First-principles data

tetragonal Pd3Au (I4/mmm, #139), -0.75% (100) biaxial strain by SCAN+rVV10 => volume 15.2 Å³/atom
HfGaAl2 (I4/mmm) by optB88-vdW => volume 17.5 Å³/atom
InAl3AsSb3 (Amm2) by DFT (PBEsol) => volume 28.9 Å³/atom
NbPt2S2Se4 (P3m1) by rVV10 => volume 21.6 Å³/atom
monoclinic In3GaSeS3 (Pm, #6) by DFT (PBEsol) (remark: doubtful: it relaxed to a cell whose proportions differ from the given one's by over 8%) => volume 22.9 Å³/atom
rhombohedral BN (R3m, #160) by r2SCAN meta-GGA => volume 5.9 Å³/atom; vs experiment: BN (F-43m): volume = 5.91 Å³/atom (diffraction)
monoclinic AlScIn2N4 (C2/m, #12) by r2SCAN meta-GGA => volume 11.3 Å³/atom
tetragonal BaHfRuAs2 (I-4m2, #119) by SevenNet-0 (machine-learned potential) => volume 23.6 Å³/atom
tetragonal Ti6Zn2AlIn3 (I4mm, #107) by OFR2 => volume 16.9 Å³/atom
monoclinic In3Al2GaP5Bi (Cm, #8) by HSEsol => volume 24.1 Å³/atom
hexagonal Hf3PtAl3Si2 (P-62m, #189) by DFT (PBEsol) => volume 16.4 Å³/atom
rock-salt LaO, +3% (001) biaxial strain by rVV10 => volume 18.4 Å³/atom
CdMgZnSSe2 (Cc), +0.75% uniaxial strain along [010] by MACE-MPA-0 (machine-learned potential) => volume 25.7 Å³/atom
hexagonal Sc3In4Si2 (P-62m, #189) by r2SCAN meta-GGA => volume 21.1 Å³/atom
triclinic InGa5N4As2 (P1, #1) by DFT (PBEsol) => volume 15.1 Å³/atom
TiIrAgCu (F-43m) by optB86b-vdW => volume 14.6 Å³/atom